Computed values

crystal	symmetry	case	functional	remark	result	measured
monoclinic AlNbO₄	-	-	DD-r²SCANH with spin-orbit coupling	-	difference between the lowest direct and fundamental band gaps (E_dir − Eg) in DD-r2SCANH 0.24 eV	-
tetragonal NbSn₂ (110) surface	I4/mcm, tetragonal	slab: large	the study of adsorption in BEEF-vdW (on RPBE's structures)	-	BEEF-vdW error estimate for E_ads(H) 0.08 eV	-
triclinic Ba₈Sr₈Ca₇GdBiMo₇O₄₈	P1, triclinic	-	DFT-r2SCAN	-	bulk elastic modulus 121 GPa	-
orthorhombic PdPt₅	Cmmm, orthorhombic	-	DFT-r2SCAN	-	E_f 0.0 eV per atom	-
orthorhombic Mn₅Ga₁₂ (013) surface	Amm2, orthorhombic	-	DFT-r2SCAN	-	γ_surf 1.0 J/m2	-
orthorhombic MnSn₃O₈	Pmmm, orthorhombic	neutral O monovacancy (V_O), oxygen chemical potential at its upper limit	r²SCAN+rVV10	-	formation enthalpy 1.8 eV	-
rhombohedral Ru₃Pt	R3̄m, rhombohedral	-	DFT-r2SCAN	-	net magnetic moment μ 0.0 Bohr magnetons per atom	-
tetragonal Gd₂YAl₃Si₂O₁₀N₂	I4₁/a, tetragonal	-	DFT-r2SCAN	-	E_f -3.1 eV per atom	-
trigonal Ba₃PaTa₅O₁₈	P321, trigonal	-	DFT-r2SCAN	-	rigidity modulus 36 GPa; Young modulus 95 GPa	-
monoclinic Li₆TlPb₈Cl₂₄	C2, monoclinic	-	HSEsol	-	net magnetic moment μ 0.0 Bohr magnetons per atom	-
tetragonal NaMo₈Sb	P4/nmm, tetragonal	-	r²SCAN+rVV10	-	net magnetic moment μ 0.0 Bohr magnetons per atom	-
rhombohedral Zr₂FeAl₃	R3̄m, rhombohedral	-	DFT-r2SCAN	-	average energy of a set of vacancies 2.21 eV	-
orthorhombic KCuZrS₃	Cmcm, orthorhombic	-	DFT-HSE06	-	cell volume per atom 22 Å³ per atom	-
Ga2Al4O9	C2/m	-	DFT-HSE06	-	cell volume per atom 10 Å³ per atom	-
HgZn2Si3As6	Fdd2	(100) surface	DFT-r2SCAN	-	γ_surf 0.7 J/m2	-
hexagonal Ge₆N₇	P6/m, hexagonal	-	DFT-r2SCAN	-	bulk elastic modulus 53 GPa	-
orthorhombic BiSbS₄	Cmc2₁, orthorhombic	-	DFT-HSE06	-	calculated band gap 1.6 eV	-
orthorhombic Zr₂Sn	Pnma, orthorhombic	-	DFT-r2SCAN	-	cell volume per atom 22 Å³ per atom	-
triclinic TlRe₂O₈	P1̄, triclinic	-	r²SCAN+rVV10	-	mass density 6.39 g/cm³; formation energy ΔEcp relative to the most competing phases 28 meV atom⁻¹; cohesion energy 5.29 eV per atom	-
rhombohedral BiAu₃O₆ (101̄4) surface	R3m, rhombohedral	-	DFT-r2SCAN	may be polar	γ_surf 0.5 J/m2	-
triclinic Hf₂ZrTa₂FeOs₆Ir₃Al₅	P1, triclinic	-	DFT-r2SCAN	-	E_f -0.7 eV per atom	-
HgZn3Se3S	Cm	-	r²SCAN+rVV10	-	rigidity modulus 25 GPa; Young modulus 67 GPa	-
rhombohedral LaNiO₃	R3̄c, rhombohedral	-	DFT-r2SCAN	-	cell volume per atom 11 Å³ per atom	volume = 11.25 Å³/atom (diffraction)
CuAl5O8	F-43m	-	DFT-HSE06	-	calculated smallest direct band-gap energy Eg,dir 2.75 eV	-